Q: What does PBEsol give for Sc5Ni [C2/m] (at 2 GPa)?
A: The DOS within ~0.2 eV of E_F is 1.280 states/eV per atom.

Q: What does PBEsol give for cobalt(III) selenide [P21/m] (+1% uniaxial strain along [001], other dimensions held)?
A: The DOS within ~0.2 eV of E_F is 0.688 states/eV per atom, the total energy per atom referenced to zero strain is 0.594 meV atom⁻¹ and the tension-positive uniaxial stress is 1.238 GPa.

Q: What does vdW-DF give for NbW2S5Te [Cm] (-1.5% biaxial strain in the (010) plane, other dimensions held)?
A: The DOS within ~0.2 eV of E_F is 0.373 states/eV per atom.

Task: estimate the HSE06 result for AuIn [Pnma] (+3.6% uniaxial strain along [100], other dimensions held).
Answer: DOS within ~0.2 eV of E_F 0.269 states/eV per atom and tension-positive uniaxial stress 2.648 GPa

Task: estimate the HSE06 result for MnCrP2 [P63/mmc] (on the lattice of MnWP2).
Answer: DOS within ~0.2 eV of E_F 0.293 states/eV per atom, spin polarization around the Fermi energy 95.33 % and maximum site-projected spin moment 4.156 Bohr magnetons

Q: What does HSE12s give for La2Ru3CoZn4 [P-4m2]?
A: The DOS within ~0.2 eV of E_F is 0.333 states/eV per atom and the maximum site-projected spin moment is 2.236 Bohr magnetons.

Q: What does r2SCAN give for Hf3Zn5 [Pmmm]?
A: The DOS within ~0.2 eV of E_F is 0.579 states/eV per atom.

Q: What does AM05 give for In2Au4SbAs [I4/mmm] (remark: doubtful)?
A: The DOS within ~0.2 eV of E_F is 0.440 states/eV per atom.

Q: What does LDA give for Nb5Te2 [I4/mmm]?
A: The DOS within ~0.2 eV of E_F is 0.857 states/eV per atom.

Q: What does r²SCAN+SOC give for Ca6Cd2N [Fm-3m] (-1% biaxial strain in the (111) plane)?
A: The DOS within ~0.2 eV of E_F is 0.718 states/eV per atom.

Q: What does MS0 give for AgCu2Al4 [Cmmm] (on the lattice of RhCu2Al4)?
A: The DOS within ~0.2 eV of E_F is 0.256 states/eV per atom.

Task: estimate the BEEF-vdW result for RuCo7 [P-6m2].
Answer: DOS within ~0.2 eV of E_F 1.227 states/eV per atom, spin polarization around the Fermi energy -19.86 % and maximum site-projected spin moment 1.792 Bohr magnetons

Q: What does PBEsol give for YScSe [P4/nmm] (-0.8% biaxial strain in the (001) plane)?
A: The DOS within ~0.2 eV of E_F is 0.785 states/eV per atom, the total energy per atom referenced to zero strain is 1.551 meV atom⁻¹ and the average in-plane stress (tensile positive) is -1.447 GPa.

Task: estimate the r²SCAN+D3(BJ) result for NbSn2S6 [C2/m] (-3% uniaxial strain along [001]).
Answer: DOS within ~0.2 eV of E_F 0.212 states/eV per atom, total energy per atom referenced to zero strain 2.277 meV atom⁻¹ and tension-positive uniaxial stress -0.982 GPa

Task: estimate the MS-B86bl result for PbWSSe3 [Pm].
Answer: DOS within ~0.2 eV of E_F 0.241 states/eV per atom

Q: What does PBEsol give for β-cobalt (-3% uniaxial strain along [001], other dimensions held)?
A: The DOS within ~0.2 eV of E_F is 1.116 states/eV per atom, the average band velocity magnitude at E_F is 3.805 10⁵ m/s, the spin polarization around the Fermi energy is -71.73 %, the maximum site-projected spin moment is 1.646 Bohr magnetons and the tension-positive uniaxial stress is -9.909 GPa.
In the lab, Co (cubic close-packed (fcc), nanocrystalline, Fm-3m) shows an ordered moment of 1.8 μB (film, 21.6 nm, for Co, 300 K, SQUID magnetometry).